formula	symmetry	system	theory	shear elastic modulus [GPa]	E-modulus [GPa]	lab value
rhombohedral CrB2	R-3m, rhombohedral	-	r²SCAN	251	579	CrB2 (P6/mmm): shear modulus = 175 GPa (single crystal, 300 K, rectangular parallelepiped resonance), Young's modulus = 540 GPa
monoclinic HoNb3O6	Cm, monoclinic	spin polarisation off	r²SCAN	109	271	-
tetragonal RbCuO	I4/mmm, tetragonal	-	r2SCAN+U	12	32	-
hexagonal Ca3Mg2Hg3	P63/mcm, hexagonal	-	r²SCAN	21	52	-
orthorhombic La3SbO3	Fmmm, orthorhombic	-	r²SCAN	28	73	-
triclinic KBaPb2Hf2TiTaS12	P-1, triclinic	-	r²SCAN	25	62	-
Y2Zr3Pt6Sb6	Cm	-	r²SCAN	53	137	-
cubic Lu3CdO	Pm-3m, cubic	-	r²SCAN	66	161	-